With DFT (LDA), we obtain for SiF4 (C2/c) a calculated smallest direct gap of 8.092 eV. With hybrid DFT (HSE06), we obtain for Rb3KZn2Pb2 (Pm) (biaxial ε∥ = -2.25%, (001) plane) a calculated smallest direct gap of 0.761 eV. With DFT (LDA), we obtain for AlGa2N3 (Cmc21) a calculated smallest direct gap of 2.827 eV. In experiments on AlGa2N3 (alloy, P63mc), the band gap is 4.09 eV (film, photoluminescence peak). With GFN1-xTB (tight binding), we obtain for C3Si7 (Cm) (+2.4% biaxial strain in (001), no Poisson relaxation) (remark: doubtful: the gap is so narrow that the bands may be crossed or inverted) a calculated smallest direct gap of 0.262 eV. Calculations on Y2O3 (Pbca) with DD-RSH-CAM yield a calculated smallest direct gap of 7.475 eV. As measured, Y2O3 (Ia-3) has a band gap of 5.6 eV (approximate value). Calculations on CsKS (Pnma) (constrained to the RbKS lattice) with hybrid DFT (HSE06) yield a calculated smallest direct gap of 3.734 eV. With r2SCAN+D3(BJ), we obtain for dimorphite (As4S3) (+1% biaxial strain in (001), no Poisson relaxation) a calculated smallest direct gap of 2.201 eV. Calculations on C8O4Se2 (Pnnm) with DFT (PBEsol) yield a calculated smallest direct gap of 1.176 eV. Calculations on LaTlSeTe (P-6m2) (biaxial ε∥ = -1.6%, (0001) plane) with mBEEF yield a calculated smallest direct gap of 2.381 eV. With DFT (LDA), we obtain for InAlW2O8 (P-3m1) a calculated smallest direct gap of 4.401 eV. Calculations on CaTl2I4 (C2/m) with evGW0@r2SCAN yield a calculated smallest direct gap of 4.798 eV. Calculations on Hf2NbVO8F2 (Cm) (at 2 GPa) with GLLB-SC yield a calculated smallest direct gap of 4.999 eV. Calculations on ordered GaSe0.5S0.5 (R3m) (+2% biaxial strain in (0001), no Poisson relaxation) with rev-vdW-DF2 yield a calculated smallest direct gap of 0.696 eV. With HSE06+D3(BJ), we obtain for C3Se8 (P-1) (at a pressure of 2 GPa) a calculated smallest direct gap of 1.961 eV. Calculations on C4H5N2O3P (P21/c) (at a pressure of 3 GPa) with rVV10 yield a calculated smallest direct gap of 2.272 eV. With DFT (LDA), we obtain for TiGeO4 (C2/m) a calculated smallest direct gap of 2.998 eV. With HISS, we obtain for C6N6O3 (P21) (at a pressure of 2 GPa) a calculated smallest direct gap of 4.286 eV. Calculations on Cs3SF (Pm-3m) with DSH yield a calculated smallest direct gap of 3.930 eV. With r2SCANh, we obtain for Mg2Ge2SbPAs2 (P1) a calculated smallest direct gap of 1.520 eV. With vdW-DF2, we obtain for Mg3BN3 (P4/mmm) (uniaxial strain ε = +0.5% along [001]) a calculated smallest direct gap of 0.619 eV. Calculations on Hg5ZnSe5Te (P3) with r2SCAN50 yield a calculated smallest direct gap of 2.410 eV. Calculations on beta-Zn2V2O7 (C2/m) (-3% biaxial strain in the (001) plane) with HSEsol yield a calculated smallest direct gap of 3.971 eV. Calculations on Sc2BiSbSe6 (Cm) with TASK yield a calculated smallest direct gap of 1.587 eV. Calculations on Mg2PbSnSe4 (P2/m) with DFT (PBEsol) yield a calculated smallest direct gap of 0.444 eV. With r2SCAN+D3(BJ), we obtain for SnGeSSe3 (P21/m) (+4.5% biaxial strain in (100), no Poisson relaxation) a calculated smallest direct gap of 0.643 eV. With DFT (r2SCAN), we obtain for Li2SrPH (Cmcm) a calculated smallest direct gap of 2.068 eV. With optB88-vdW, we obtain for wurtzite CdSe (P63mc) a calculated smallest direct gap of 0.433 eV. Measurements on it find a band gap of 1.73 eV (bulk). Calculations on ScNbO4 (P-4m2) (constrained to the YNbO4 lattice) with evGW0@r2SCAN yield a calculated smallest direct gap of 3.317 eV. Experimentally, unstrained ScNbO4 (monoclinic wolframite-type, P2/c) has a band gap of 4.8 eV (powder, UV-vis diffuse reflectance). With PBE0, we obtain for HgZnSSe (R3m) (biaxial ε∥ = -1.5%, (0001) plane) a calculated smallest direct gap of 1.360 eV. With rev-vdW-DF2, we obtain for TiNBr (R-3m) (constrained to the ZrNBr lattice) a calculated smallest direct gap of 1.218 eV. Calculations on Zn4SiGe3O12 (Cm) (+3% biaxial strain in the (010) plane, other dimensions held) with GW (G0W0 from PBEsol) yield a calculated smallest direct gap of 5.383 eV. With hybrid DFT (HSE06), we obtain for PbSnO3 (R-3c) a calculated smallest direct gap of 3.849 eV and a median energy of the optical transitions of 7.797 eV. In the lab, PbSnO3 (Fd-3m) shows a band gap of 2.8 eV (powder, UV-vis diffuse reflectance).